First-principles data

Crystal, Space group, System, Theory, Cell volume per atom [Å3/atom], measured
Ca3Hf2ZrBi6, C2/m, -, PET-OMAD-S (machine-learned potential), 28.8, -
Ti3Cu4, I4/mmm, +1% uniaxial strain along [001], HSE06, 13.9, unstrained Ti3Cu4 (I4/mmm): volume 13.86 Å³/atom (diffraction)
SnBr2, C2/m, +1.5% uniaxial strain along [100], LDA, 29.4, -
BaAg2TiF8, P2/m, +1.5% biaxial strain in the (100) plane, PBEsol+U, 15.7, -
InCu2Bi, Pmmn, -, r2SCAN, 19.8, -
Sr2CoRuFe2Si4, C222, -, MACE-MPA-0 (machine-learned potential), 17.4, -
Mg5Co, P4/mmm, -, SCAN, 19.0, -
BaSrPtGa, R3m, at 2 GPa, MS1, 33.3, -